DFT results

[MACE-MPA-0+D3(BJ) (machine-learned potential)] CsLiMgO2 [C2/m]: average volume per atom = 15 Å³ per atom
[HSE] CsZnAs [Cmcm]: average volume per atom = 31 Å³ per atom
[HSE] Sn₂ZnO₃ [P2₁/m]: average volume per atom = 18 Å³ per atom
[GGA-PBEsol] ordered Sc₀.₃₇₅In₀.₃₇₅Ga₀.₂₅N [P2/m]: average volume per atom = 11 Å³ per atom
[HSE] MgAl₂TiO₆ [R3]: average volume per atom = 9 Å³ per atom
[optPBE-vdW] ordered Zr₀.₅Ti₀.₅SnC₂ [P3m1]: average volume per atom = 16 Å³ per atom
[r²SCAN] Mg₂CuGaTe₄ [I4̄2m]: average volume per atom = 30 Å³ per atom
[r2SCAN+D3(BJ)] TaMo₆ [R3̄m]: average volume per atom = 16 Å³ per atom
[vdW-DF-cx] Rb2MgCl4 [I4/mmm]: average volume per atom = 28 Å³ per atom
[r2SCAN-L] Ge5Si [P3m1], -0.8% uniaxial strain along [0001]: average volume per atom = 22 Å³ per atom
[vdW-DF2] AlGaS₂Se [Cm]: average volume per atom = 25 Å³ per atom
[r²SCAN] B31 NiSi: average volume per atom = 12 Å³ per atom [experimental value: volume = 12.10 Å³/atom (diffraction)]
[HISS] Ni₃SnN [Pm3̄m], under biaxial strain of -1.5% in the (111) plane: average volume per atom = 11 Å³ per atom
[DFT-LDA] K₂HgBr₃Cl [Cm] (remark: doubtful: it relaxed to a cell whose proportions differ from the given one's by over 8%): average volume per atom = 30 Å³ per atom
[GGA-PBEsol] Ag2PbI4 [C2/m]: average volume per atom = 37 Å³ per atom
[DFT-LDA] Sn₂PbGeSe₂Te₂ [Pm]: average volume per atom = 27 Å³ per atom
[PET-OMat-S (machine-learned potential)] Ca2La4Pd3Pt3 [I4/mmm]: average volume per atom = 24 Å³ per atom
[HSE] MgZn3Se3Te [P3m1]: average volume per atom = 25 Å³ per atom
[TM] MgLaPd₂Ga [I4̄m2]: average volume per atom = 20 Å³ per atom
[GAM] ordered In₀.₂Ga₀.₆Al₀.₂Sb [R3m]: average volume per atom = 33 Å³ per atom
[r²SCAN] Zr₂N [Pnnm]: average volume per atom = 16 Å³ per atom
[HSE] Ti₂VNi [P4/mmm]: average volume per atom = 14 Å³ per atom
[PET-MAD-S 1.6 (machine-learned potential)] Be2Hg2Se3Te [R3m]: average volume per atom = 24 Å³ per atom
[HISS] ordered Pd₅Mg₀.₅Zn₀.₅ [C2/m]: average volume per atom = 15 Å³ per atom